{"formula": "cubic KAgVF6", "sg": "F-43m", "xc": "PBE+U", "highest spin magnetic moment among all atomic sites [μB]": 1.145}
{"formula": "hexagonal BaSnGe3O9", "sg": "P-6c2", "case": "external pressure of 4 GPa", "xc": "rigid-ion Morse (force field)", "atomic volume [Å3/atom]": 15, "expt.": "BaSnGe3O9 (P-6c2) at ambient pressure: volume = 15.04 Å³/atom (diffraction)"}
{"formula": "trigonal AgPd2AuIn2", "sg": "P3m1", "case": "under biaxial strain of +1.6% in the (11-20) plane, other dimensions fixed", "xc": "PET-OMAD-S (machine-learned potential)", "total energy per atom referenced to zero strain [meV per atom]": 7.343, "average in-plane normal stress (+ tensile, − compressive) [GPa]": 4.107}
{"formula": "β′-AgZn", "sg": "Pm-3m", "xc": "LDA", "density of electronic states g(E) within roughly 0.2 eV on either side of the Fermi level [states/eV per atom]": 0.236, "Fermi-surface average of vF [10⁵ m/s]": 14.82, "modulus of rigidity (Hill average) [GPa]": 28.95, "Hill-averaged Young's modulus [GPa]": 80.80, "C11 [GPa]": 136.9, "C12 [GPa]": 124.5, "expt.": "C11 = 101.9 GPa (ultrasonic pulse-echo data of Matsuo 1980)"}
{"formula": "tetragonal CoBi2O4", "sg": "P4_2/mbc", "xc": "PBE+U", "formation energy from the elements [eV atom⁻¹]": -1.5}
{"formula": "monoclinic BeCd4Zn3Te8", "sg": "Pm", "xc": "PBE+D3(BJ)", "hole conductivity effective mass (directional harmonic mean) [mₑ]": 0.266}
{"formula": "ordered W0.5Mo0.5Te2", "case": "nanosheet, ε_biax = +1% in plane", "xc": "PET-OMat-S (machine-learned potential)", "total energy per atom referenced to zero strain [meV per atom]": 2.221, "mean normal membrane stress (tension positive) [N/m]": 0.941}
{"formula": "rhombohedral La4Zr3O12", "sg": "R-3", "case": "+1.6% (10-10) biaxial strain", "xc": "PET-MAD-S 1.6 (machine-learned potential)", "atomic volume [Å3/atom]": 14}
{"formula": "tetragonal Sr2RuNbO6", "sg": "I4/m", "case": "under biaxial strain of +1.5% in the (001) plane, other dimensions fixed", "xc": "PBEsol", "density of electronic states g(E) within roughly 0.2 eV on either side of the Fermi level [states/eV per atom]": 0.337, "spin polarization P close to the Fermi level [%]": -71.65, "highest spin magnetic moment among all atomic sites [μB]": 0.752, "total energy per atom referenced to zero strain [meV per atom]": 6.320, "average in-plane normal stress (+ tensile, − compressive) [GPa]": 5.824}
{"formula": "HfRe2", "sg": "P63/mmc", "xc": "PET-MAD-S 1.6 (machine-learned potential)", "atomic volume [Å3/atom]": 17}
{"formula": "orthorhombic HfZrN", "sg": "Cmmm", "case": "uniaxial strain ε = +1% along [010]", "xc": "PBEsol", "remark": "without LO-TO splitting", "ω_max(Γ) [1/cm]": 562}
{"formula": "orthorhombic Na3PAs2I2", "sg": "Fmm2", "xc": "PET-OMAD-S (machine-learned potential)", "bulk elastic modulus [GPa]": 11}